Computed values

Calculations on NaCrSe2 [R-3m] with r2SCAN+rVV10 (remark: the magnetic order is undecided) yield a net magnetic moment of 0.75 μB per atom. In the lab, NaCrSe2 (R-3m) shows a saturation moment per atom of 0.75 μB (single crystal, in a saturating field, 2 K, SQUID magnetometry).
With r2SCAN+rVV10, we obtain for NaB2F7 [P21] a net magnetic moment of 0.00 μB per atom.
Calculations on AgCuI2 [P4/nmm] with optB86b-vdW yield a net magnetic moment of 0.00 μB per atom.
With r2SCAN, we obtain for SrRhSi [P4/nmm] a net magnetic moment of 0.00 μB per atom.
Calculations on Ti36Al20N21 [P-3m1] with r2SCAN yield a net magnetic moment of 0.00 μB per atom.
Calculations on β-ZrNiH [Cmcm] with r2SCAN yield a net magnetic moment of 0.00 μB per atom.
With r2SCAN+rVV10, we obtain for BiZrO3(IO3) [P2_1/c] a net magnetic moment of 0.00 μB per atom.
Calculations on CsAcGeTe4 [P2_1] with r2SCAN yield a net magnetic moment of 0.00 μB per atom.
Calculations on KCu3Se2 [C2/m] with r2SCAN+rVV10 yield a net magnetic moment of 0.00 μB per atom.
With r2SCAN+rVV10, we obtain for Ba3B2Se6 [C2/c] a net magnetic moment of 0.00 μB per atom.
With r2SCAN, we obtain for NaSnAs [Pca21] a net magnetic moment of 0.00 μB per atom.
Calculations on sodium trifluoroberyllate (NaBeF3) [R-3c] with r2SCAN+rVV10 yield a net magnetic moment of 0.00 μB per atom.
Calculations on LaOBr3 [P2_1] with r2SCAN+rVV10 yield a net magnetic moment of 0.00 μB per atom.
Calculations on NaLi3(BF4)4 [P2/m] with r2SCAN yield a net magnetic moment of 0.00 μB per atom.
Calculations on Ra3Hg [P6_3/mmc] with r2SCAN yield a net magnetic moment of 0.00 μB per atom.
With HSE06, we obtain for BeGaBO4 [I-4] a net magnetic moment of 0.00 μB per atom.
Calculations on Li2GeWO6 [R3] with PBEsol yield a net magnetic moment of 0.00 μB per atom.
Calculations on CaTl2Pb [P4/mmm] with PBEsol yield a net magnetic moment of 0.00 μB per atom.
With r2SCAN, we obtain for BaPtAlSi2 [I4mm] a net magnetic moment of 0.00 μB per atom.
With r2SCAN+rVV10, we obtain for Sc2ReC2 [C2/m] a net magnetic moment of 0.00 μB per atom.
Calculations on Re5RuAlSi3 [P4mm] with r2SCAN yield a net magnetic moment of 0.00 μB per atom.
Calculations on Na3LiF4 [R-3m] with r2SCAN yield a net magnetic moment of 0.00 μB per atom.
Calculations on Rb2CdSiTe4 [I-42m] with r2SCAN+rVV10 yield a net magnetic moment of 0.00 μB per atom.
Calculations on NbSe2Cl2 [C2/m] with optB86b-vdW yield a net magnetic moment of 0.00 μB per atom.
With r2SCAN, we obtain for tetragonal cuprous sulfide a net magnetic moment of 0.00 μB per atom.
Calculations on Zr3Be3Si2B [P-62m] with r2SCAN yield a net magnetic moment of 0.00 μB per atom.
Calculations on CsCaI3 [Pm-3m] with r2SCAN yield a net magnetic moment of 0.00 μB per atom.
Calculations on TlAlTe2 [I-42d] with r2SCAN+rVV10 yield a net magnetic moment of 0.00 μB per atom.
Calculations on TaNbS2Cl2 [Pm] with vdW-DF-cx yield a net magnetic moment of 0.00 μB per atom.
Calculations on Be3WN4 [Pmn2_1] with r2SCAN yield a net magnetic moment of 0.00 μB per atom.
With r2SCAN, we obtain for RbPd3Bi4 [P-3m1] a net magnetic moment of 0.00 μB per atom.
Calculations on CuBi [Pmma] with vdW-DF-cx yield a net magnetic moment of 0.00 μB per atom.